First-principles data

DyFe2B2 (No. 139), (103)-oriented surface
functional: DFT (r2SCAN)
γ$_{surf}$: 2.0 J/m2

lanthanum indium sulfide (LaIn$_{3}$S$_{6}$) (P2$_{1}$/m)
functional: AMSET without the carriers' screening of phonons (r2SCAN's bands fitted to HSE06's, with spin-orbit coupling)
AMSET electron drift mobility at T = 900 K: 11 cm²/(V s)
maximum n-type power factor at 900 K (AMSET): 3.4 μW/(cm K²)
Seebeck coefficient calculated with AMSET at 900 K and an electron concentration of 10¹⁹ cm⁻³: -337 uV/K
ZT at optimal n-type doping (T = 900 K, assumed κ$_{L}$): 0.27
second-best-axis μ$_{n}$ at 900 K computed with AMSET: 13 cm²/(V s)
Fröhlich scattering rate for electrons in the pristine material at 900 K: 306.0 per ps

N$_{3}$PSi (P2$_{1}$)
functional: hybrid DFT (HSE06)
300 K lattice thermal conductivity (LTC) along a from the Peierls–Boltzmann equation using HSE06: 107.89 W m-1 K-1
κ$_{lat}$ along the b axis at 300 K from the phonon Boltzmann equation in HSE06: 119.29 W m-1 K-1
c-axis lattice thermal conductivity at 300 K from the Boltzmann transport equation with HSE06: 112.26 W m-1 K-1
Λ$_{50}$ at 300 K (phonon BTE, HSE06): 291.1 nm
average lattice thermal conductivity without isotope scattering at 300 K from the Boltzmann transport equation using HSE06: 113.07 W m-1 K-1
relative contribution of four-phonon processes to the scattering of heat-carrying modes at 300 K, from the Boltzmann transport equation with HSE06: 4.3 %

NiWO4 (P2/c)
functional: r2SCAN+U
remark: without scattering by spins
κ$_{ph}$,a (300 K, r2SCAN+U BTE): 8.42 W m-1 K-1
lattice thermal conductivity along the b axis at 300 K (BTE, r2SCAN+U): 6.89 W m-1 K-1
c-axis lattice thermal conductivity at 300 K from the Boltzmann transport equation with r2SCAN+U: 12.37 W m-1 K-1
maximum directional κ$_{L}$ at 300 K from the r2SCAN+U phonon Boltzmann transport equation: 12.37 W m-1 K-1
orientation-averaged κ$_{ph}$ at 300 K with all elements monoisotopic (Boltzmann transport, r2SCAN with a Hubbard U correction): 9.31 W m-1 K-1

vanadium(V) oxide (V$_{2}$O$_{5}$) (P4/n)
functional: DFT (r2SCAN)
remark: without LO-TO splitting
highest optical phonon frequency at Γ: 1032 1/cm
expt.: V2O5 (layered V2O5 (PDF 41-1426), Pmmn): highest zone-centre phonon 996 cm⁻¹ (powder, operando Raman spectroscopy)

ZnSb2 (I4122), temperature: 300, mass of: Zn, mass: 112.4
functional: Boltzmann equation in r2SCAN+rVV10, with Zn's mass set to 112.4
remark: without scattering by electrons
Tr(κ$_{ph}$)/3 at T = 300 K from the phonon Boltzmann equation at the r2SCAN level, with one atomic species assigned a different mass: 1.78 W m-1 K-1
largest principal value of the r2SCAN BTE lattice thermal conductivity tensor at 300 K with the mass of one element artificially altered: 2.23 W m-1 K-1
κ$_{lat}$ along the lowest-conductivity axis (T = 300 K, BTE, r²SCAN, mass of one atomic species changed): 1.56 W m-1 K-1
ratio of κ$_{ph}$ along the most conductive direction to that along the least conductive at 300 K with one element assigned a different mass (Boltzmann transport, r²SCAN meta-GGA): 1.43
κ$_{lat}$ (avg., isotopically pure, 300 K, r2SCAN-BTE, mass of one element modified): 1.79 W m-1 K-1
κ$_{ph}$,a (300 K, r2SCAN BTE, modified mass for one atomic species): 1.56 W m-1 K-1

intermetallic Fe$_{4}$Al$_{3}$ (I4/mmm)
functional: DFT (r2SCAN)
mean atomic volume: 13 Å^3/atom

BeGe$_{2}$N$_{4}$Zn (I$\bar{4}$)
functional: hybrid DFT (HSE06)
calculated minimum direct energy gap: 3.86 eV
ρ: 5.60 g cm⁻³
signed distance to the hull of all other phases (positive above): 46 meV/atom

AsCrO$_{6}$Tl (C2), temperature: 300
functional: Boltzmann equation in PET-OMat, on a structure that the potential relaxed and DFT didn't
average phonon linewidth as a percentage of frequency at 300 K from a BTE calculation with a machine learning potential (MLP): 2.52 %
relative coherence contribution to the lattice thermal conductivity at 300 K (BTE, machine-learned potential): 8.31 %
relative contribution of four-phonon processes to the scattering of heat-carrying modes at 300 K, from the Boltzmann transport equation with a machine-learned potential: 5.1 %
MLIP-BTE mean free path Λ$_{50}$ at 50% thermal conductivity accumulation at 300 K: 19.4 nm

V3Mo2Ru (Cmmm)
functional: anisotropic Eliashberg theory in r2SCAN
r2SCAN superconducting critical temperature from the anisotropic Eliashberg equations with any spin–orbit coupling (SOC) correction applied: 0.0 K

intermetallic RhSn$_{2}$ (I4/mcm)
functional: the bands' velocities (r2SCAN, with PBEsol's spin-orbit correction)
plasma frequency ω$_{p}$ (r²SCAN, with any spin-orbit correction): 4.88 eV

CdSeO3 (Pnma), temperature: 300
functional: Boltzmann equation in PET-MAD, on a structure that the potential relaxed and DFT didn't
relative coherence contribution to the lattice thermal conductivity at 300 K (BTE, machine-learned potential): 8.51 %
relative contribution of four-phonon processes to the scattering of heat-carrying modes at 300 K, from the Boltzmann transport equation with a machine-learned potential: 6.5 %
MLIP-BTE mean free path Λ$_{50}$ at 50% thermal conductivity accumulation at 300 K: 18.6 nm
lattice contribution to the a-axis thermal conductivity at 300 K (MLFF + BTE): 3.25 W m-1 K-1
MLIP-based phonon thermal conductivity in the b direction at 300 K from Boltzmann transport theory: 3.72 W m-1 K-1
lattice contribution to the c-axis thermal conductivity at 300 K from Boltzmann transport theory with a machine learning potential (MLP): 4.25 W m-1 K-1